crystal & symmetry & system & expt. & theory & remark & result \\
\hline
C7H4BrNS & P21 & at 3 GPa & - & GW (G₀W₀@PBEsol) & - & computed smallest direct gap 3.858 eV \\
S2As2O9 & P21/c & at 2 GPa & - & optB88-vdW & - & computed smallest direct gap 4.342 eV \\
tetragonal Cs2ScI5 & P4/mmm & - & - & HSE12s & - & computed smallest direct gap 3.229 eV \\
Zn2Si2PSb2As & C2 & - & - & LDA & - & computed smallest direct gap 0.338 eV \\
tetragonal CsMg4SbAs2 & P4/mmm & - & - & GGA-PBEsol & - & computed smallest direct gap 0.868 eV \\
orthorhombic PbTiSe3 & Amm2 & - & - & HSE & - & computed smallest direct gap 1.329 eV \\
TiNBr & R-3m & +1.5% biaxial strain in the (0001) plane & - & GW (G₀W₀@HSE06) & - & computed smallest direct gap 2.611 eV \\
Hg3Zn2Te5 & Cm & - & - & HSE & - & computed smallest direct gap 0.682 eV \\
tetragonal HfTiO4 & P-42_1m & biaxially strained by +1.6% in the (001) plane, cell otherwise fixed & - & HSE & - & computed smallest direct gap 4.051 eV \\
orthorhombic CBr2Se4 & Pna2_1 & - & - & HSE06+D3 & - & computed smallest direct gap 2.657 eV \\
monoclinic SbBiTe3 & C2/m & - & - & HSE06+D3(BJ) & - & computed smallest direct gap 0.669 eV \\
rhombohedral Cs3K2AuBi2 & R-3m & sheared by +1.8% between the [0001] and [11-20] axes & - & GLLB-SC & - & computed smallest direct gap 2.087 eV \\
tetragonal LiZnBN2 & I-4m2 & - & - & HSE & - & computed smallest direct gap 4.207 eV; hole mass (harmonic mean over directions) 0.815 m_e; shear modulus (Hill average) 30.65 GPa; Young's modulus (Hill average) 83.33 GPa; elastic constant C11 136.7 GPa; elastic constant C12 52.49 GPa \\
tetragonal CSe2 & P4_2/mnm & - & - & r2SCAN+rVV10 & - & computed smallest direct gap 2.406 eV \\
trigonal Sn2TeS6 & P-31m & - & - & HSE06+D3(BJ) & - & computed smallest direct gap 1.986 eV \\
tetragonal CdHgZn2S4 & I-42m & uniaxially strained by -2% along [001] & - & GGA-PBEsol & - & computed smallest direct gap 0.976 eV \\
orthorhombic Zn2OCl2 & Fddd & - & - & HSE & - & computed smallest direct gap 4.082 eV \\
orthorhombic Ba2ZnAsSb & Cmc2_1 & at the lattice parameters of Sr2ZnAsSb & - & GGA-PBEsol & doubtful: the gap is so narrow that the bands may be crossed or inverted & computed smallest direct gap 0.376 eV \\
trigonal Mg6SeS2Te3 & P31m & - & - & r2SCAN0 & - & computed smallest direct gap 3.460 eV \\
chalcopyrite ZnGeAs2 & - & uniaxially strained by +2.4% along [100] & unstrained ZnGeAs2 (I-42d): band gap = 1.15 eV & r²SCAN & - & computed smallest direct gap 0.473 eV \\
triclinic C6H2B2Cl2O4 & P-1 & - & - & HSE06+D3 & - & computed smallest direct gap 4.685 eV \\
rhombohedral Sc3Y2Ga2N7 & R3m & - & - & GW (G₀W₀@r2SCAN) & - & computed smallest direct gap 1.806 eV \\
monoclinic C30H18 & C2/c & 6 GPa & - & HSE06+D3 & - & computed smallest direct gap 1.390 eV \\
tetragonal HgPbSe2 & P-4m2 & - & - & HSE & - & computed smallest direct gap 1.167 eV \\
Al5InSb2As4 & P3m1 & - & - & DD-RSH-CAM & - & computed smallest direct gap 1.123 eV; median energy of the optical transitions 4.498 eV \\
hexagonal MgPbZnSe3 & P6_3mc & 6 GPa & - & AM05 & - & computed smallest direct gap 1.380 eV \\
orthorhombic C4H16Cl6N2Pt & Immm & uniaxially strained by -1.6% along [100] & - & B3LYP & - & computed smallest direct gap 3.910 eV \\
tetragonal ZrGeO4 & P4/nbm & - & - & evGW0@r2SCAN & - & computed smallest direct gap 5.818 eV \\
tetragonal CdAs2 & I4_122 & (100) plane strained biaxially by -0.8% & - & HSE & - & computed smallest direct gap 1.552 eV; energy relative to the unstrained cell 0.749 meV/atom; mean in-plane stress, positive in tension -0.491 GPa \\
AgAuGa2Se4 & I-4 & +2.25% uniaxial strain along [100] & - & HSE & - & computed smallest direct gap 0.800 eV; energy relative to the unstrained cell 1.503 meV/atom; uniaxial stress, positive in tension 0.900 GPa \\
C8H7NO2 & P21 & at 0.5 GPa & - & evGW0@r2SCAN & - & computed smallest direct gap 4.920 eV \\
orthorhombic RbCN & Pmmn & - & - & LDA & - & computed smallest direct gap 5.073 eV \\